At the DFT (PBE) level, ordered Cs0.75Rb0.25Cl (space group I4/mmm) shows a calculated VBM–CBM gap of 4.92 eV.
At the PBE0 level, ordered Mg0.5Zn0.5O (space group Pmn21) shows a calculated VBM–CBM gap of 4.18 eV. Experiment gives Mg0.5Zn0.5O (alloy, P63mc) a band gap of 4.5 eV (film).
According to HSE06@PBE, cubic BaZrO3 has a calculated VBM–CBM gap of 5.06 eV. As measured, BaZrO3 (Pm-3m) has a band gap of 5.33 eV (cubic perovskite).
According to HSE06@PBE, Hf3ZrS8 (space group P-42m) has a calculated VBM–CBM gap of 1.90 eV.
According to HSE06@PBE, WSSe (space group P-6m2) has a calculated VBM–CBM gap of 0.81 eV. When WSSe (P3m1) is measured, the optical gap is 1.9 eV (film, 1 layer, 0 K, photoluminescence).
According to DFT (PBEsol), NiS (space group Cmc21) has a calculated VBM–CBM gap of 0.00 eV. In the lab, NiS (hexagonal NiAs-type, low-temperature phase, P63/mmc) shows a band gap of 0.15 eV (single crystal, optical reflectivity).
At the HSE03 level, YScSi2O7 (space group C2/m) (C2 ordering, 67% unlike pairs) shows a calculated VBM–CBM gap of 6.37 eV.
At the revPBE level, HfZrO4 (space group P-4m2) (at 4 GPa) shows a calculated VBM–CBM gap of 4.26 eV.